When Ca4ZnO5(110) surface in I4/m (21.1 Å thick film) is calculated with PET-MAD-S 1.6 (machine-learned potential), the surface energy γ is 1.26 J/m2. When ordered Na0.25Li0.75NbO3 in R3 is calculated with SevenNet-l3i5 (machine-learned potential), the cell volume per atom is 11.6 Å3/atom. When a sheet of Bi2Sb2SeTe5 is calculated with GGA-PBEsol, the cell parameter a is 4.242 Å, the b-axis length is 7.366 Å and the geometric thickness (center to center of the outermost atoms) is 7.469 Å. Measurements on AgBr (Fm-3m) find a volume of 24.07 Å³/atom (diffraction). When bromargyrite (AgBr) is calculated with PET-OMAD-S (machine-learned potential), the cell volume per atom is 22.9 Å3/atom. When Fe2CoNi(100) surface in I-4m2 (6.9 Å thick film) is calculated with MACE-MPA-0 (machine-learned potential), the surface energy γ is 2.37 J/m2. We ran PW91 on the (11-20) surface of Pb3S2Se in P-3m1 (4.2 Å film) and found that its calculated band gap is 1.69 eV. When a sheet of In2Ga4SeS5 is calculated with GGA-PBE, the E_vac − E_CBM is 4.41 eV. We ran PBE+D3(BJ) on a sheet of CNH6F in R3m (3 layers) and found that its energy of cleavage is 0.58 J/m2. We ran GGA-PBEsol on a substitutional silicon impurity at the gallium site (SiGa) in CuAu-ordered GaAs0.5Sb0.5 (1 out of 16) and found that its cell parameter a is 4.185 Å, its lattice parameter c is 5.903 Å, its mean distance between the dopant and its 4 nearest neighbours is 2.518 Å and its volume change per atom is 0.371 %. We ran LDA on a neutral zirconium-on-molybdenum antisite defect (ZrMo) in ZrMo2 in I41/amd (Zr-rich chemical potentials, 24 atoms per supercell, biaxial ε_∥ = -0.8% in (001)) (remark: doubtful: it includes the strain energy of another functional's geometry) and found that its formation enthalpy is 0.34 eV. When a substitutional arsenic impurity at the tellurium site (AsTe) (next to 6 Ge) in Sc2Ge2Te5 in P-3m1 (1 out of 20) is calculated with rev-vdW-DF2, the cell parameter a is 4.138 Å, the mean distance between the dopant and its 6 nearest neighbours is 2.761 Å and the volume change per atom is -1.855 %. We ran GGA-PBE on Ta3NbBi4 in C2 and found that its N(E) within ~0.4 eV of E_F is 0.371 states/eV per atom and its excess enthalpy over a mechanical mixture of I41md NbBi and I41md TaBi is -1.999 meV atom⁻¹.